When NiBi2O6 (P42/mnm) (spins alternating (001) planes) is calculated with DFT-HSE06, the total magnetic moment per atom is 0.00 μB per atom. When sodium hexafluoroiridate(IV) (#162) (P = 7.5 GPa) is calculated with DFT-r2SCAN, the total magnetic moment per atom is 0.11 μB per atom. When AcFeO6Br (#149) is calculated with HSE12, the total magnetic moment per atom is 0.22 μB per atom. When LuNi2TaO6 (#146) is calculated with TASK, the total magnetic moment per atom is 0.00 μB per atom. We ran DFT-PBEsol on TbLiS2 (#166) and found that its total magnetic moment per atom is 1.50 μB per atom. When PdRu6Sn4 (#156) (P = 3 GPa) is calculated with DFT (LDA), the total magnetic moment per atom is 0.00 μB per atom. We ran DFT (LDA) on MnFeSe2 (#115) (uniaxial [001] strain of -1.5%) and found that its total magnetic moment per atom is 0.77 μB per atom. We ran DFT-PBEsol on Mn4NiCu5 (P3m1) (remark: not the ground state; doubtful) and found that its total magnetic moment per atom is 0.15 μB per atom. When Fe5CoZn2 (#55) is calculated with DFT-r2SCAN, the total magnetic moment per atom is 1.84 μB per atom. We ran DFT-r2SCAN on Ba2CaRuSe6 (#87) ((001) in-plane biaxial strain of -1.2%) and found that its total magnetic moment per atom is 0.00 μB per atom. When L10 NiPt (P4/mmm) is calculated with DFT-HSE06, the total magnetic moment per atom is 0.73 μB per atom. Experiment gives Ni0.5Pt0.5 (alloy, Fm-3m) a saturation moment per atom of 0.22 μB (average moment per atom). We ran HLE17 on MoPt3Co2 (P-6m2) and found that its total magnetic moment per atom is 0.67 μB per atom. We ran DFT-HSE06 on Na2HgMnCl6 (#146) (ferromagnetic (10-11) planes stacked antiferromagnetically) and found that its total magnetic moment per atom is 0.00 μB per atom. We ran optPBE-vdW on Zr4Ir2Co (#166) (P = 4 GPa) and found that its total magnetic moment per atom is 0.14 μB per atom. When ScTiCu4Ga2 (P4/mmm) is calculated with DFT (LDA), the total magnetic moment per atom is 0.04 μB per atom. When CdMnS2 (Cm) (+1% biaxial strain in the (100) plane) is calculated with DFT (LDA), the total magnetic moment per atom is 0.00 μB per atom. We ran DFT-PBEsol on Nb2CoIrPd8 (#115) and found that its total magnetic moment per atom is 0.16 μB per atom. When Fe7Re6 (#166) is calculated with DFT (LDA), the total magnetic moment per atom is 0.30 μB per atom. We ran DFT-r2SCAN on MnIrPt6 (#139) ((001) in-plane biaxial strain of +2.4%) and found that its total magnetic moment per atom is 0.00 μB per atom. When FeRh2Al (#123) (using the FeRh2In cell parameters) is calculated with r2SCAN+rVV10, the total magnetic moment per atom is 1.15 μB per atom. We ran r2SCAN0 on FeBi2F8 (#12) ((001) in-plane biaxial strain of +1%) and found that its total magnetic moment per atom is 0.36 μB per atom. We ran PBEsol+SOC on Ni4Pd3 (#139) and found that its total magnetic moment per atom is 0.49 μB per atom. We ran HSE12s on CrZn12 (Im-3) (remark: not the ground state) and found that its total magnetic moment per atom is 0.31 μB per atom. When NpN2 (#225) is calculated with PBEsol+SOC (remark: doubtful), the total magnetic moment per atom is 0.01 μB per atom.